Calculated properties

With PBE+D3(BJ), we obtain for SbVP2Cl2 (P-6m2, No. 187) an a-axis lattice constant of 3.532 Å, a c lattice constant of 12.07 Å, a density of 3.890 g/cm^3 and a mean NN distance of 2.587 Å. With PBEsol, we obtain for Ga3AlP2As2 (Cm) an a-axis lattice constant of 13.02 Å, a cell length b of 3.930 Å, a c lattice constant of 6.803 Å, a density of 4.340 g/cm^3, a mean NN distance of 2.383 Å and a cell angle beta (conventional cell) of 100.0 degrees. With PBE, we obtain for Co2WMoO8 (cobalt tungsten molybdenum oxide) (P2, No. 3) (-2.4% uniaxial strain along [100]) an a-axis lattice constant of 4.537 Å, a cell length b of 5.772 Å, a c lattice constant of 4.981 Å, a density of 6.692 g/cm^3, a mean NN distance of 1.890 Å and a shortest Mo nearest-neighbour distance of 1.801 Å. Calculations on AlB7N8 (Cmm2, No. 35) with PBE+D3(BJ) yield an a-axis lattice constant of 5.187 Å, a cell length b of 12.94 Å, a c lattice constant of 4.479 Å, a density of 2.372 g/cm^3, a mean NN distance of 1.471 Å and a shortest N nearest-neighbour distance of 1.391 Å. Calculations on Ta2O5 (tantalum oxide) (Cm, No. 8) with LDA yield an a-axis lattice constant of 12.57 Å, a cell length b of 6.909 Å, a c lattice constant of 7.123 Å, a density of 8.383 g/cm^3, a mean NN distance of 1.932 Å and a cell angle beta (conventional cell) of 121.9 degrees. As measured, Ta2O5 (phase not stated) has a density of 8.311 g/cm³. Calculations on CrWN2 (chromium tungsten nitride) (P6_3/mmc, No. 194) with PBE (remark: doubtful) yield an a-axis lattice constant of 2.832 Å, a c lattice constant of 10.78 Å, a density of 11.70 g/cm^3 and a mean NN distance of 2.109 Å. With r2SCAN, we obtain for Bi4AsO4I (C2/m, No. 12) an a-axis lattice constant of 13.02 Å, a cell length b of 3.916 Å, a c lattice constant of 8.254 Å, a density of 8.984 g/cm^3, a mean NN distance of 2.423 Å and a cell angle beta (conventional cell) of 104.6 degrees. With PBE, we obtain for La2FeAlO6 (lanthanum iron aluminum oxide) (P4/mmm, No. 123) (at 5 GPa) an a-axis lattice constant of 3.794 Å, a c lattice constant of 7.653 Å, a density of 6.883 g/cm^3, a mean NN distance of 2.049 Å, a shortest La nearest-neighbour distance of 2.683 Å and a d_max from La to its first coordination shell of 2.696 Å. Calculations on InGa4AlP6 (indium gallium aluminum phosphide) (Cm, No. 8) (+1% biaxial strain in the (100) plane) with PBEsol yield an a-axis lattice constant of 20.10 Å, a cell length b of 3.924 Å, a c lattice constant of 6.467 Å, a density of 3.949 g/cm^3, a mean NN distance of 2.373 Å and a shortest Ga nearest-neighbour distance of 2.332 Å. With PBEsol, we obtain for the Li-Al-Bi compound Li3Al2Bi2 (C2/m, No. 12) (+1% biaxial strain in the (010) plane) an a-axis lattice constant of 16.83 Å, a cell length b of 4.506 Å, a c lattice constant of 4.407 Å, a density of 5.032 g/cm^3, a mean NN distance of 2.822 Å and a shortest Bi nearest-neighbour distance of 2.791 Å. Calculations on the La-Ag-Pb compound La5AgPb3 (P6_3/mcm, No. 193) with r2SCAN yield an a-axis lattice constant of 9.839 Å, a c lattice constant of 7.001 Å, a density of 8.057 g/cm^3, a mean NN distance of 3.301 Å, a shortest La nearest-neighbour distance of 3.186 Å and a d_max from La to its first coordination shell of 3.657 Å. Experimentally, it has a = 9.774, c = 6.89 Å (powder X-ray diffraction). Calculations on Ba2ZrPbO6 (Fm-3m) (-1% biaxial strain in the (111) plane) with PBEsol yield an a-axis lattice constant of 8.416 Å, a density of 7.457 g/cm^3, a mean NN distance of 2.251 Å, a shortest Ba nearest-neighbour distance of 2.957 Å, a d_max from Ba to its first coordination shell of 2.999 Å and a relative change in the (111) interplanar spacing of 0.827 %. With PBEsol, we obtain for WMoO6 (tungsten molybdenum oxide) (P4cc, No. 103) (-1% biaxial strain in the (001) plane) an a-axis lattice constant of 5.145 Å, a c lattice constant of 7.980 Å, a density of 5.908 g/cm^3, a mean NN distance of 1.812 Å, a shortest O nearest-neighbour distance of 1.714 Å and a d_max from O to its first coordination shell of 1.898 Å. Calculations on the Ti-Ag compound Ti2Ag (I4/mmm, No. 139) (-1.5% uniaxial strain along [110]) with LDA yield an a-axis lattice constant of 2.836 Å, a c lattice constant of 11.91 Å, a density of 7.058 g/cm^3, a mean NN distance of 2.763 Å, a shortest Ti nearest-neighbour distance of 2.726 Å and a d_max from Ti to its first coordination shell of 2.877 Å. Experimentally, unstrained Ti2Ag (MoSi2 type (C11b), I4/mmm) has a = 2.96, c = 11.85 Å (converted to the accepted unit cell). Calculations on CdAs (cadmium arsenide) (Pbca, No. 61) with PBE yield an a-axis lattice constant of 6.095 Å, a cell length b of 7.922 Å, a c lattice constant of 8.161 Å, a density of 6.315 g/cm^3, a mean NN distance of 2.576 Å and a shortest interatomic distance involving Cd of 2.672 Å. In experiments on it, a = 5.993, b = 7.819, c = 8.011 Å (powder, X-ray diffraction, on the paper's own axes) and the density is 6.63 g/cm³ (orthorhombic). Calculations on Ba3Ti2PbO9 (barium titanium lead oxide) (Amm2, No. 38) (at 4 GPa) with PBE yield an a-axis lattice constant of 4.110 Å, a cell length b of 17.32 Å, a c lattice constant of 5.767 Å, a density of 6.949 g/cm^3, a mean NN distance of 2.149 Å and a shortest Pb nearest-neighbour distance of 2.055 Å. With r2SCAN, we obtain for the Pd-Ag-Sn compound Pd3Ag3Sn2 (Pmm2, No. 25) (-0.8% biaxial strain in the (100) plane) an a-axis lattice constant of 4.741 Å, a cell length b of 5.812 Å, a c lattice constant of 4.974 Å, a density of 10.66 g/cm^3, a mean NN distance of 2.818 Å and a shortest Ag nearest-neighbour distance of 2.790 Å. With rev-vdW-DF2, we obtain for PdReTe4 (palladium rhenium telluride) (P-3m1, No. 164) an a-axis lattice constant of 3.945 Å, a c lattice constant of 11.24 Å, a density of 8.800 g/cm^3, a mean NN distance of 2.701 Å, a shortest Te nearest-neighbour distance of 2.689 Å and a d_max from Te to its first coordination shell of 2.714 Å. With PBEsol, we obtain for ZrNbN2 (P4/mmm) an a-axis lattice constant of 3.156 Å, a c lattice constant of 4.470 Å, a density of 7.915 g/cm^3, a mean NN distance of 2.231 Å, a shortest Zr nearest-neighbour distance of 2.231 Å and a d_max from Zr to its first coordination shell of 2.235 Å. With PBEsol, we obtain for MnO2 (Fd-3m) an a-axis lattice constant of 8.020 Å, a density of 4.477 g/cm^3, a mean NN distance of 1.900 Å, a shortest Mn nearest-neighbour distance of 1.900 Å and a d_max from Mn to its first coordination shell of 1.900 Å. When it is measured, a = 8.04 Å (λ (spinel)). When MnO2 (pyrolusite, P42/mnm) is measured, the density is 5.026 g/cm³ (given as specific gravity). With PBEsol, we obtain for NdOCl (P4/nmm) an a-axis lattice constant of 3.957 Å, a c lattice constant of 6.701 Å, a density of 6.195 g/cm^3 and a mean NN distance of 2.553 Å. Measurements on it find a = 4.014, c = 6.756 Å (powder X-ray diffraction). Calculations on Hf2SnSiO8 (Pmmm, No. 47) with r2SCAN yield an a-axis lattice constant of 3.086 Å, a cell length b of 6.542 Å, a c lattice constant of 6.693 Å, a density of 7.763 g/cm^3 and a mean NN distance of 1.954 Å. With PBEsol, we obtain for MgHgSeTe (R3m) an a-axis lattice constant of 4.436 Å, a c lattice constant of 21.45 Å, a density of 5.879 g/cm^3 and a mean NN distance of 2.677 Å. Calculations on GaAlNAs (P3m1) (-3% biaxial strain in the (0001) plane) with r2SCAN yield an a-axis lattice constant of 3.475 Å, a c lattice constant of 6.035 Å, a density of 4.884 g/cm^3, a mean NN distance of 2.039 Å, a shortest N nearest-neighbour distance of 1.876 Å and a d_max from N to its first coordination shell of 1.876 Å.